Simulation summary

DFT-LDA predicts that Co2AgCu in P4mm has an electronic density of states near the Fermi level (within about 0.2 eV) of 0.720 states/eV per atom, a mean carrier speed at the Fermi energy of 3.710 10⁵ m/s, a spin polarization near the Fermi level of -50.66 %, a highest spin magnetic moment among all atomic sites of 1.530 μ_B, an E_MCA (positive: easy axis, negative: easy plane) of -0.100 meV per atom and a MAE per unit volume (positive for easy-axis anisotropy) of -1.361 MJ/m³.

GGA-PBEsol gives β-MnB (+0.75% [010] uniaxial strain) a maximum distance from B to its first-shell neighbors of 1.807 angstrom and an average lateral strain of -0.202 %.

MACE-MPA-0 (machine-learned potential) predicts that MoFeIr2 in P4/mmm (remark: without LO-TO splitting) has a highest-frequency Γ mode without LO–TO splitting of 205 1/cm.

r²SCAN+rVV10 predicts that MoSeTe in Cm (-0.5% biaxial strain in the (100) plane) has a volume per atom of 23.1 A^3/atom.

r²SCAN gives RbMgCrF6 in P312, No. 149 a net magnetization of 0.33 Bohr magnetons per atom.

r²SCAN+D3(BJ) predicts that W2N3 in P63/mmc, No. 194 (+3.6% strain along [0001], no Poisson relaxation) has a nearest-neighbor distance averaged over all atoms of 2.046 angstrom, a d_min(W–first shell) of 2.003 angstrom and a maximum distance from W to its first-shell neighbors of 2.217 angstrom.

r²SCAN predicts that Co2Pd6Ni in Fmmm, No. 69 ((001)-plane biaxial strain: +1.5%) has a net magnetization of 0.77 Bohr magnetons per atom.

DFT-LDA predicts that C6Cl4S6Ru2 in C2/m, No. 12 (at 2 GPa) has an average electron effective mass of 0.84 m₀.

GGA-PBEsol predicts that Au6InSn in Pmmm, No. 47 has a volume per atom of 18.7 A^3/atom.

HSE gives Tl2Cu2ZrSe4 in C2/m (+0.5% biaxial strain in the (001) plane) an a-axis length of 14.51 angstrom, a unit cell dimension b of 3.960 angstrom, a lattice parameter c of 7.934 angstrom, a ρ of 7.269 g/cm3, a nearest-neighbor distance averaged over all atoms of 2.652 angstrom and a d_min(Se–first shell) of 2.444 angstrom.

vdW-DF-cx predicts that La4Pd3Li in Pmm2, No. 25 has an electronic density of states near the Fermi level (within about 0.2 eV) of 0.958 states/eV per atom.

HSE06+D3(BJ) predicts that As2S3 in P21/m, No. 11 (remark: doubtful) has an onset energy of strong light absorption (abs. coeff. 10/μm) of 1.639 eV, a refractive index at 589 nm of 4.937 and a k (589 nm) of 2.374. When As2S3 (amorphous) is measured, the refractive index is 2.4 (fiber glass).

PET-OMAD-S (machine-learned potential) predicts that rock-salt LuBi in Fm-3m (-0.5% uniaxial strain along [001]) has an E_strain of 0.255 meV per atom and a stress along the uniaxial loading direction (positive for tension) of -0.552 GPa.

PET-OMat-S (machine-learned potential) gives Ti5Co4Al in P4/mmm, No. 123 (remark: without LO-TO splitting) a highest-frequency Γ mode without LO–TO splitting of 315 1/cm.

GLLB-SC gives C2HgN2Se2 in C2/m, No. 12 (at 1 GPa) a m_h* (harmonic average over directions) of 1.052 m₀.

HSE predicts that MgHg2ZnTe4 in Pmm2, No. 25 (-3% strain along [001], no Poisson relaxation) has a calculated lowest direct band-gap energy E_dir of 1.254 eV, a m_h* (harmonic average over directions) of 0.204 m₀, an E_strain of 5.208 meV per atom and a stress along the uniaxial loading direction (positive for tension) of -1.684 GPa.

MS2 gives HgGa6Al in P4/mmm, No. 123 (at 10 GPa) a volume per atom of 16.2 A^3/atom.

PET-OMat-S (machine-learned potential) gives LaRu2AsP in I4mm, No. 107 a lowest optical-branch frequency at the BZ center (negative for an imaginary mode) of 82.90 1/cm.

N12 gives Sr2Pd4As3Sb in P-4m2, No. 115 an electronic density of states near the Fermi level (within about 0.2 eV) of 0.516 states/eV per atom.

GAM gives Mg4La2AuAg in Amm2, No. 38 ((010)-plane biaxial strain: +2.4%) (remark: doubtful: the average over energy may be far from the value at the Fermi level itself, and can even change the other way) an electronic density of states near the Fermi level (within about 0.4 eV) of 0.984 states/eV per atom.

MACE-MPA-0 (machine-learned potential) predicts that Ge3SnS2Se2 in Pmm2 has a volume per atom of 23.3 A^3/atom.

GGA-PBEsol predicts that Ga2Al2PSb3 in C2, No. 5 has a formation energy from the elements of -0.18 eV per atom.

r²SCAN predicts that orthorhombic KAlO2 has a volume per atom of 14.3 A^3/atom. In experiments on KAlO2 (Pbca), the volume is 14.35 Å³/atom (diffraction).

GLLB-SC predicts that ilmenite-type LiNbO3 in R-3, No. 148 (+2.25% [1-100] uniaxial strain) has a calculated lowest direct band-gap energy E_dir of 6.596 eV. As measured, unstrained LiNbO3 (R3c) has a smallest direct gap of 4.3 eV (single crystal, 298 K, direct transition).

r²SCAN predicts that SrPd2GaP in I4mm, No. 107 has a formation energy from the elements of -0.86 eV per atom.

HSE gives Ba3NiRu2Ir3As6 in F222, No. 22 ((100)-plane biaxial strain: +1.2%) a volume per atom of 21.5 A^3/atom.

SevenNet-l3i5 (machine-learned potential) gives Fe5Si7 in I4mm, No. 107 ((001)-plane biaxial strain: -2%) an E_strain of 7.685 meV per atom and an average in-plane stress (tensile positive) of -5.139 GPa.

PBEsol+D3(BJ) gives Xe in P63/mmc, No. 194 (at 6 GPa) a volume per atom of 35.9 A^3/atom.

GGA-PBEsol predicts that Lu2O2Cl5 in Cmmm, No. 65 (with the lattice vectors of U2O2Cl5) has an electronic density of states near the Fermi level (within about 0.2 eV) of 1.795 states/eV per atom.

GGA-PBEsol predicts that YAlO3 in R-3c, No. 167 has a formation energy from the elements of -3.45 eV per atom. Experiment gives YAlO3 (perovskite, Pnma) a formation enthalpy of -1813.4 kJ/mol, or -3.7589 eV/atom (298 K).

GGA-PBEsol gives HfNb2In in P4/mmm, No. 123 (remark: without LO-TO splitting) a highest-frequency Γ mode without LO–TO splitting of 214 1/cm.

DFT-LDA gives C6H4BrNO2 in P-1, No. 2 (at 1.5 GPa) a m_h* (harmonic average over directions) of 2.675 m₀.